Nb6BiSb (Pm-3, #200), -1.5% biaxial (001) strain at constant perpendicular cell length by DFT (PBEsol) (remark: doubtful) -> DOS within ~0.2 eV of E_F 0.434 states/eV per atom, strain energy 12.05 meV per atom
V2WMo2C5 (R-3m) by MACE-MPA-0 (machine-learned potential) -> E_f -0.06 eV atom⁻¹
tungsten(VI) sulfide (Pm-3m, #221) by DFT (PBE) -> mass density 4.531 g cm⁻³, average nearest-neighbor distance 2.341 angstrom, lattice parameter a 4.682 angstrom, minimum nearest-neighbour distance for W 2.341 angstrom
HfSiO4 (F-43m), -1% biaxial strain in the (111) plane by CHGNet 0.3.0 (machine-learned potential) -> strain energy 1.328 meV per atom, average in-plane stress (tensile positive) -0.942 GPa
ZnSiN2 (P3m1), +1% uniaxial strain along [0001] by DFT (PBEsol) -> computed band gap 0.69 eV
simple cubic elemental bismuth by DFT (PBE) -> intraband plasma frequency ω_p (isotropic average) 10.83 eV, orientation-averaged ρλ product 6.941 10⁻¹⁶ Ω m²
Nb2Ru3 (R-3m, #166) by PET-OMat-S (machine-learned potential) -> elastic constant C11 298.9 GPa, elastic constant C12 210.3 GPa, elastic constant C13 159.3 GPa, elastic constant C33 383.0 GPa, elastic constant C44 -14.64 GPa
rubidium hydride (Fm-3m, #225), lattice fixed to that of CsH by r2SCAN meta-GGA -> bulk modulus 6 GPa [lab value: RbH (Fm-3m): bulk modulus = 10 GPa (powder, high-pressure X-ray diffraction)]
copper by DFT (PBEsol) -> lattice parameter a 3.558 angstrom, mass density 9.373 g cm⁻³, average nearest-neighbor distance 2.516 angstrom, minimum first-shell distance around Cu 2.516 angstrom, distance from Cu to its farthest first-shell neighbor 2.516 angstrom [lab value: a = 3.61 Å (fcc, 298 K), density = 8.9 g/cm³ (fcc)]
boron nitride (F-43m, #216), (001) in-plane biaxial strain of -0.8% by DFT (PBE) -> strain energy 2.177 meV per atom, average in-plane stress (tensile positive) -7.211 GPa
Cs4PbCl6 (R-3c, #167), (11-20) in-plane biaxial strain of -0.8% by PET-OMAD-S (machine-learned potential) -> strain energy 0.383 meV per atom, average in-plane stress (tensile positive) -0.207 GPa
La2TiGaS6 (Fm-3m, #225) by SevenNet-l3i5 (machine-learned potential) (remark: without LO-TO splitting) -> highest phonon wavenumber at q = 0 (without LO–TO splitting) 423 cm-1
ordered Mg0.25Cd0.5Hg0.25Te (Cm, #8) by TPSS (remark: doubtful: it includes the strain energy of another functional's geometry) -> E_f -0.46 eV atom⁻¹
PbCdTe2 (Cm, #8) by r2SCAN+rVV10 -> electron band mass 0.86 m_e
MgZnO2 (P-4m2), -0.5% biaxial strain in the (001) plane by DFT (PBE) -> strain energy 0.209 meV per atom, average in-plane stress (tensile positive) -0.516 GPa
PbSi2N4 (Imma, #74) by GLLB-SC -> computed direct gap E_g,dir 1.109 eV
L10 FeNi (P4/mmm), +2% biaxial strain in the (001) plane, other dimensions held by AM05 -> lowest optical-branch frequency at the BZ center (negative for an imaginary mode) 222.1 cm-1
Co3Sn2S2 (R-3m, #166), alternating spin-up and spin-down (0001) planes by DFT (PBE) -> magnetic moment per atom 0.00 μ_B/atom [lab value: Co3Sn2S2 (R-3m): saturation moment per atom = 0.1243 μB (powder, magnetisation)]
indium orthophosphate (Pnma, #62), +2.4% uniaxial deformation along [010] by DFT (PBEsol) -> strain energy 2.583 meV per atom, stress along the uniaxial loading direction (positive for tension) 3.059 GPa
ordered MoSe1.5Te0.5 (P3m1, #156), -1% uniaxial deformation along [11-20] by PBE+D3(BJ) -> computed direct gap E_g,dir 1.160 eV [lab value: MoSe1.5Te0.5 (alloy, P63/mmc): optical gap = 1.42 eV (1 layer, photoluminescence peak)]
In4AlP5 (Imm2), -2.4% biaxial strain in the (100) plane by DFT (PBE) -> atomic volume 24.4 A^3/atom
NaIn3 (Pm-3m) by DFT (PBEsol) -> longitudinal wave velocity of the polycrystalline aggregate 2.978 km s⁻¹, transverse acoustic velocity v_T in polycrystalline form 1.524 km s⁻¹, Debye temperature from elastic constants 175.2 K
Fe2Pt3Ni3 (C2/m) by DFT (PBE) -> computed band gap 0.00 eV
wurtzite zinc telluride, (0001) in-plane biaxial strain of +1% by HSE06@PBE -> computed band gap 1.88 eV [lab value: ZnTe (P63mc): band gap = 2.3 eV (nanostructure, micro-photoluminescence of single nanowires at room temperature)]